Simulation summary

We ran GGA-PBEsol on Na$_4$CuPdF$_8$ (P-1) ((100) plane strained biaxially by +0.8%) and found that its atomic volume is 12.9 Å3/atom.

We ran GGA-PBE on SrCaFe$_2$O$_6$ (P4/mmm) ((100) plane strained biaxially by +1.5%) and found that its electronic density of states near the Fermi level (within about 0.2 eV) is 0.221 states/eV per atom, its spin polarization near the Fermi level is -28.69 %, its maximum atom-resolved spin moment is 2.913 Bohr magnetons and its half-trace of the in-plane stress tensor (compression negative) is 3.583 GPa.

When ordered Ge$_{0.5}$Si$_{2.5}$C (R3m) is calculated with PET-MAD-S 1.6 (machine-learned potential), the atomic volume is 15.0 Å3/atom.

When a 2D sheet of TaNbO$_2$Se$_2$ is calculated with GGA-PBEsol, the ΔE$_f$ is -1.56 eV atom⁻¹.

When Zr$_2$InN$_2$ (I4/mmm) (at 2 GPa) is calculated with r²SCAN, the electronic density of states near the Fermi level (within about 0.2 eV) is 0.449 states/eV per atom.

When ordered AlP$_{0.6}$As$_{0.4}$ (R3m) is calculated with GGA-PBE (remark: without LO-TO splitting), the highest Γ-point phonon frequency is 446 cm⁻¹.

When D022 TiAl3 (I4/mmm) is calculated with PET-OMat-S (machine-learned potential) (remark: without LO-TO splitting), the highest Γ-point phonon frequency is 340 cm⁻¹.

We ran LAK on zinc-blende GaP (F-43m) (remark: without LO-TO splitting) and found that its highest Γ-point phonon frequency is 348 cm⁻¹. In the lab, GaP (F-43m) shows a highest zone-centre phonon of 367 cm⁻¹ (zinc blende, Raman spectroscopy).

We ran RPBE on Zr2P (P-62m) and found that its atomic volume is 19.1 Å3/atom.

When Cd$_3$Hg$_3$Zn$_2$Se$_8$ (Cmm2) ((001) plane strained biaxially by +0.8%) is calculated with GGA-PBEsol, the longest Zn–neighbour distance in the first coordination sphere is 2.465 angstrom and the lattice strain Δd/d$_0$ of the (001) planes is -1.168 %.

We ran LDA on CsCl-type TlI (Pm-3m) and found that its ΔE$_f$ is -0.85 eV atom⁻¹. Experiment gives TlI (Cmcm) a formation enthalpy of -123.9 kJ/mol (298 K).

When rock-salt LuS is calculated with PET-MAD-S 1.6 (machine-learned potential), the G$_H$ is 53.83 GPa, the Hill Young's modulus E$_H$ is 138.0 GPa, the C$_{11}$ is 266.0 GPa, the C$_{12}$ is 25.12 GPa and the C$_{44}$ is 29.24 GPa.

We ran GGA-PBE on goethite (HFeO2) (Pnma) (-0.75% biaxial strain in the (001) plane) (remark: not the ground state) and found that its longest O–neighbour distance in the first coordination sphere is 1.997 angstrom and its lattice strain Δd/d$_0$ of the (001) planes is 0.175 %.

We ran MACE-MPA-0+D3(BJ) (machine-learned potential) on HfZrS$_2$Se$_2$ (P-3m1) (under uniaxial strain of +2% in the [1-100] direction) (remark: without LO-TO splitting) and found that its highest Γ-point phonon frequency is 308 cm⁻¹.

We ran GGA-PBEsol on insoluble anhydrite (CaSO$_4$) ((010) plane strained biaxially by -3%) (remark: without LO-TO splitting) and found that its highest Γ-point phonon frequency is 1126 cm⁻¹. In the lab, unstrained CaSO4 (Cmcm) shows a highest zone-centre phonon of 1160 cm⁻¹ (Raman).

When HfWO5 (Pm) (+1.5% biaxial strain in the (100) plane) is calculated with SevenNet-0 (machine-learned potential), the atomic volume is 14.6 Å3/atom.

When cubic BaZrO3 (Pm-3m) is calculated with LDA, the calculated density is 6.375 g cm⁻³, the average nearest-neighbor distance ⟨d$_{NN}$⟩ is 2.253 angstrom, the cell length a is 4.161 angstrom and the ⟨d⟩ from the Zr site to its 6 NNs is 2.080 angstrom. Measurements on BaZrO3 (Pm-3m) find a density of 6.26 g/cm³ (cubic, theoretical (X-ray) density) and a = 4.18 Å (perovskite).

We ran PET-MAD-S 1.6+D3(BJ) (machine-learned potential) on NbP (I4$_1$md) and found that its atomic volume is 15.7 Å3/atom.

We ran GGA-PBEsol on SnSi7Ge8 (Pm) (+2% biaxial strain in the (100) plane) and found that its cell length a is 6.797 angstrom, its cell length b is 4.047 angstrom, its lattice constant c is 13.41 angstrom, its calculated density is 4.108 g cm⁻³, its average nearest-neighbor distance ⟨d$_{NN}$⟩ is 2.423 angstrom and its shortest center-to-vertex distance in the Si coordination polyhedron is 2.368 angstrom.

When a 2D sheet of HfSn$_3$S$_8$ (biaxial in-plane strain ε = +1%) is calculated with LDA, the electron affinity χ is 6.06 eV.

We ran GGA-PBE on zinc-blende AlAs and found that its hole effective mass m$_h$* harmonically averaged over directions is 0.227 mₑ.

When ordered PdGe$_{0.5}$Si$_{0.5}$ (Pmn2$_1$) ((010) plane strained biaxially by -3%, remaining dimensions unchanged) is calculated with GGA-PBE, the electronic density of states near the Fermi level (within about 0.2 eV) is 0.223 states/eV per atom.

We ran PW91 on a 2D sheet of ordered In$_{0.5}$Ga$_{0.5}$Se and found that its electron affinity χ is 4.45 eV.

We ran r²SCAN on SnWO$_5$ (Cm) ((001) plane strained biaxially by +1.5%) and found that its atomic volume is 13.0 Å3/atom.

We ran HSE06@PBE on Ge$_3$N$_4$ (I-43d) and found that its theoretical lowest direct bandgap is 3.389 eV.

When WCrO6 (P21) is calculated with r²SCAN, the theoretical lowest direct bandgap is 1.463 eV.

We ran rSCAN on In$_3$P$_2$As (P3m1) and found that its atomic volume is 26.5 Å3/atom.

When Pb$_3$Ti$_2$O$_7$ (I4/mmm) (fixed Pb$_3$Zr$_2$O$_7$ cell) is calculated with GGA-PBEsol (remark: doubtful), the hole effective mass m$_h$* harmonically averaged over directions is 0.670 mₑ.

We ran MACE-MPA-0 (machine-learned potential) on CsNdNi$_4$As$_4$ (C2/m) and found that its ΔE$_f$ is -0.45 eV atom⁻¹.

We ran rSCAN on WC-type MoN ((0001) plane strained biaxially by +1.6%) and found that its atomic volume is 10.3 Å3/atom. Experimentally, unstrained MoN (P63mc) has a volume of 10.01 Å³/atom (diffraction).

When NbW$_3$S$_3$Se$_5$ (Pm) ((001) plane strained biaxially by +3.6%) is calculated with GFN1-xTB (tight binding), the electronic density of states near the Fermi level (within about 0.4 eV) is 0.303 states/eV per atom, the E$_{strained}$ − E$_{unstrained}$ is 25.73 meV/atom and the half-trace of the in-plane stress tensor (compression negative) is 5.941 GPa.

When ordered PbGe$_{0.5}$Sn$_{0.5}$ (P3m1) (at 1 GPa) is calculated with LDA, the electronic density of states near the Fermi level (within about 0.2 eV) is 0.361 states/eV per atom.